PBEsol run on O1 Ti6 Tl2 [Fm3̄m] finished: bulk modulus = 140 GPa
MACE-MPA-0 (machine-learned potential) run on Au4 Mn1 Te4 [I4̄2m] finished: formation energy = -0.08 eV/atom
mTASK run on I1 O1 Sb1 [P4/nmm] finished: calculated smallest direct gap = 2.696 eV
PBEsol run on Cu2 Se4 Zn1 Zr1 [Aem2] finished: calculated band gap = 0.00 eV
GFN1-xTB (tight binding) run on ordered WS₁.₅Te₀.₂₅Se₀.₂₅ [P1] (remark: doubtful: it relaxed to a cell whose proportions differ from the given one's by over 8%) finished: hole mass (harmonic mean over directions) = 0.680 m_e
r²SCAN run on SrCu2O3 [Pmmn] finished: density of states within about 0.4 eV of the Fermi level = 0.294 states/eV per atom
HSE06@PBE run on LiTaO3 [P4/mbm] finished: calculated band gap = 4.22 eV; vs observed: LiTaO3 (R3c): band gap = 4.8 eV
HSE06 run on Ag1 In2 Mn1 Te4 [I4̄2m] finished: volume = 35.3 Å³/atom
PBEsol run on Ca5B3O9F [Cm], +4.5% shear strain between [100] and [010] finished: median energy of the optical transitions = 10.13 eV, energy relative to the unstrained cell = 4.020 meV/atom, shear stress = 2.263 GPa
SCAN+rVV10 run on CdZn3Se4 [P-4m2] finished: volume = 23.8 Å³/atom
MEAM (force field) run on MnFeCoNi [I-4m2] finished: shear modulus (Hill average) = 66.38 GPa, Young's modulus (Hill average) = 177.9 GPa, elastic constant C11 = 234.9 GPa, elastic constant C12 = 159.5 GPa, elastic constant C13 = 155.6 GPa, elastic constant C33 = 260.0 GPa; vs observed: MnFeCoNi (Fm-3m): shear modulus = 77 GPa (polycrystal)
WC run on MgTe [F-43m], at 3 GPa finished: calculated smallest direct gap = 2.602 eV; vs observed: MgTe (F-43m) at ambient pressure: band gap = 3.6 eV
MS-B86bl run on Ba2Pd6GeAs [R-3m] finished: density of states within about 0.2 eV of the Fermi level = 0.420 states/eV per atom
r²SCAN run on Cs2RbKCd4P4 [C2/m], +2% biaxial strain in the (010) plane finished: longest distance from Cd to its first shell of neighbours = 2.591 Å, strain normal to the (010) plane = -0.906 %
HSE06 run on Cd1 O6 Ta2 [C2/m] finished: density = 7.812 g/cm³, mean distance to the nearest neighbour = 1.915 Å, lattice constant a = 9.989 Å, lattice constant b = 3.797 Å, lattice constant c = 7.105 Å, β of the conventional cell = 115.9 °
PBEsol run on Cs1 Ga1 Te2 [Ama2], +0.75% shear strain between [100] and [001] finished: hole mass (harmonic mean over directions) = 0.572 m_e, energy relative to the unstrained cell = -0.006 meV/atom, shear stress = -0.004 GPa